| Formula | Space group | Case | Theory | Remark | Result | measured |
|---|---|---|---|---|---|---|
| CsAuSe₃ | C2/c, No. 15 | - | EV93 | - | computed VBM–CBM gap 1.48 eV | - |
| Sc₂RuAgC | P4/mmm, No. 123 | - | PBEsol | - | elastic tensor component C33 440.4 GPa; elastic tensor component C44 52.09 GPa; ħω_p (directional average) 3.906 eV; ωp (basal plane) 3.571 eV; c-axis Drude plasma frequency 4.503 eV; orientation-averaged ρλ product 13.46 10⁻¹⁶ Ω m² | - |
| HfZrMoAu | F4̄3m, No. 216 | - | r2SCAN | - | average volume per atom 18.8 A^3/atom | - |
| InAl₃N₃P | Amm2, No. 38 | - | HSE06 | - | formation enthalpy -0.57 eV per atom | - |
| Cs₃RbSe₂ | P4̄m2, No. 115 | - | PBEsol | - | formation enthalpy -1.08 eV per atom | - |
| MgCd2Zn4O7 | Cm | -1% biaxial strain in the (001) plane | HSE06 | - | average volume per atom 10.6 A^3/atom | - |
| CoAl2 | Fm-3m | - | LDA | without LO-TO splitting | highest Γ-point phonon frequency 340 cm^-1 | - |
| Ta₂RuAl₃ | P6₃/mmc, No. 194 | - | r2SCAN | - | mass per unit volume 9.868 g/cm^3; average nearest-neighbor distance 2.646 Å; lattice parameter a 5.118 Å; lattice parameter c 8.071 Å; Ta-site bond length averaged over the 16 nearest neighbours 2.998 Å | - |
| MoCuAl₂ | P4/mmm, No. 123 | - | HISS | - | computed VBM–CBM gap 0.00 eV | - |
| La2InCd | P4/mmm | - | PBEsol | - | average volume per atom 29.2 A^3/atom | - |
| B₄N₂AsP | Pm, No. 6 | under 3 GPa pressure | PBEsol | - | computed VBM–CBM gap 0.00 eV | - |
| InGaN₂ | R3m, No. 160 | - | PBEsol | - | formation enthalpy -0.21 eV per atom | - |
| MgLi₅ | P6̄2m, No. 189 | with the lattice vectors of MgSn₅ | WC | - | computed VBM–CBM gap 0.00 eV | - |
| Na₂Ga₂S₃Se | R3m, No. 160 | - | HSE06+D3(BJ) | - | computed VBM–CBM gap 0.00 eV | - |
| CaLiAuAl | Cmc2₁, No. 36 | with the lattice vectors of CaMgAuAl | PBEsol | - | intrinsic resistivity at 300 K 28.0 uOhm cm | - |
| Y3Fe2Hg | P4/mmm | - | LDA | not the ground state | electronic density of states near the Fermi level (within about 0.2 eV) 1.410 states/eV per atom; spin polarisation of the electronic states near the Fermi level -54.13 %; maximum local spin moment 1.338 μB | - |
| K₂Na₂SSe | P4mm, No. 99 | - | PBEsol | - | computed VBM–CBM gap 2.19 eV | - |
| Y4AlGaN6 | C2/m | - | PBEsol | - | average ε∞ 9.468; polarization-averaged long-wavelength refractive index 3.077 | - |
| Mg₂Y | Fd3̄m, No. 227 | - | r2SCAN | - | lattice parameter a 8.551 Å; mass per unit volume 2.922 g/cm^3; average nearest-neighbor distance 3.197 Å | - |
| La₂AuCuGe₂ | P3m1, No. 156 | - | PET-OMAD-S (machine-learned potential) | - | elastic tensor component C44 38.86 GPa; ν (Hill average) 0.305; isotropic aggregate VP 3.904 km/s; transverse elastic wave velocity in the polycrystal 2.067 km/s; elastic-constant Debye temperature TD 245.1 K | - |
| Ba2MgF6 | I4/mmm | -0.75% biaxial strain in the (001) plane | PBEsol | - | average volume per atom 14.5 A^3/atom | - |
| HSbS2 | C2/m | +2.4% biaxial strain in the (010) plane | DD-PBE0+SOC | - | computed minimum direct band gap 2.249 eV | - |
| MgTiAuPd | F4̄3m, No. 216 | - | r2SCAN | - | average volume per atom 16.4 A^3/atom | - |
| Ba₄GeP | P4/mmm, No. 123 | - | PBEsol | - | average volume per atom 38.2 A^3/atom | - |
| HfMn₂S₆ | P3̄m1, No. 164 | - | PBEsol+DMFT | - | maximum long-time d-shell magnetic moment in the paramagnetic phase 3.240 μB; largest instantaneous d-shell magnetic moment 3.463 μB | - |
| CsLiZnF₆ | P312, No. 149 | sheared by +1.5% between the [112̄0] and [11̄00] axes | PBEsol | - | electronic density of states near the Fermi level (within about 0.2 eV) 1.166 states/eV per atom; energy relative to the unstrained structure 0.070 meV atom⁻¹; tangential stress 0.102 GPa | - |
| PbHgSe₂ | P3m1, No. 156 | - | r2SCAN | - | electron band mass 0.12 m₀ | - |
| Ag₂Au₃Zn | P4/mmm, No. 123 | - | HSE06 | without LO-TO splitting | highest Γ-point phonon frequency 167 cm^-1 | - |
| V₈Ir | I4/mmm, No. 139 | - | HSE06 | - | electronic density of states near the Fermi level (within about 0.2 eV) 0.809 states/eV per atom | - |
| Sn₂Zn₂Se₃Te | Cm, No. 8 | - | r2SCAN | - | mass per unit volume 5.362 g/cm^3; average nearest-neighbor distance 2.573 Å; lattice parameter a 15.65 Å; unit-cell parameter b 4.112 Å; lattice parameter c 7.137 Å; angle between the a and c axes of the conventional cell 98.77 deg | - |
| Zn₂Ga₃InO₈ | R3̄m, No. 166 | - | r2SCAN | - | formation enthalpy -1.92 eV per atom | - |
| corundum-type In2O3 | R-3c | +1.5% biaxial strain in the (11-20) plane | PET-OMAD-S+D3(BJ) (machine-learned potential) | - | average volume per atom 12.8 A^3/atom | unstrained In2O3 (R-3c): volume = 12.61 Å³/atom (diffraction) |